DFT results

| formula | symmetry | case | method | remark | ΔH_f [eV atom⁻¹] | experiment |
|---|---|---|---|---|---|---|
| NbNi2Al3 | P4/mmm | - | r2SCAN+rVV10 | doubtful: it includes the strain energy of another functional's geometry | -0.59 | - |
| rhombohedral Ti2SbTe2 | R-3m, #166 | - | MACE-MPA-0 (machine-learned potential) | doubtful: it includes the strain energy of another functional's geometry | -0.58 | - |
| trigonal CoNiCuAl2 | P3m1, #156 | - | PET-OMat-S (machine-learned potential) | - | -0.27 | - |
| η-Ti4Cu2O | - | - | TM | doubtful: it includes the strain energy of another functional's geometry | -0.92 | - |
| ZrS2I2 | C2/m | - | r2SCAN+D3(BJ) | - | -1.31 | - |
| tetragonal Nb4Fe2NiPtSn4 | I-4, #82 | - | HSE06 | - | -0.18 | - |
| ordered InTe0.625Se0.125S0.25 | - | ultrathin sheet | r2SCAN | - | -0.53 | - |
| Ti4C3O | R-3m | - | HSE06 | doubtful: it includes the strain energy of another functional's geometry | -1.46 | - |
| monoclinic Hf3VS4Se4 | Pm, #6 | ultrathin sheet, 1 layer | rVV10 | - | -1.19 | - |
| orthorhombic VCr3Rh20 | Fmm2, #42 | - | PBEsol | - | -0.12 | - |
| orthorhombic Sr3CoRh2Ir3Ge6 | F222, #22 | - | MACE-MPA-0 (machine-learned potential) | - | -0.67 | - |
| YAg2Al | Fm-3m | - | HSE06 | doubtful: it includes the strain energy of another functional's geometry | -0.36 | - |
| monoclinic HfSnS4 | P2_1/m, #11 | ultrathin sheet, 1 layer | PBEsol | doubtful: it includes the strain energy of another functional's geometry | -1.05 | - |
| tetragonal BeTl2SiTe4 | I-42m, #121 | - | HSE06 | - | -0.31 | - |
| ScTaO4 | P2/m | sheet, 1 layer | LDA | doubtful: it includes the strain energy of another functional's geometry | -3.32 | - |
| trigonal V18CuNi2P3 | P3, #143 | - | r2SCAN+rVV10 | doubtful: it includes the strain energy of another functional's geometry | -0.39 | - |
| monoclinic SnTaVS6 | Cm, #8 | - | rev-vdW-DF2 | - | -0.87 | - |
| monoclinic Pt2AuAg8 | C2/m, #12 | - | PBEsol | - | -0.01 | - |
| orthorhombic In4FeRu3Ga4 | Imm2, #44 | - | PBEsol | - | 0.00 | - |
| hexagonal Ti4ZnN3 | P6_3/mmc, #194 | - | r2SCAN | - | -1.56 | - |
| tetragonal La2Au2Al | P4/mbm, #127 | - | HSE06 | doubtful: it includes the strain energy of another functional's geometry | -0.74 | - |
| monazite-type calcium sulphate | - | - | r2SCAN | - | -2.38 | CaSO4 (Cmcm): formation enthalpy -1434 kJ/mol (high-temperature oxide melt solution calorimetry) |
| tetragonal Ca5Zn4Ge | P4/mmm, #123 | - | r2SCAN | - | -0.30 | - |
| monoclinic Co4Pt4NiRh5 | Pm, #6 | - | r2SCAN | doubtful: it includes the strain energy of another functional's geometry | 0.02 | - |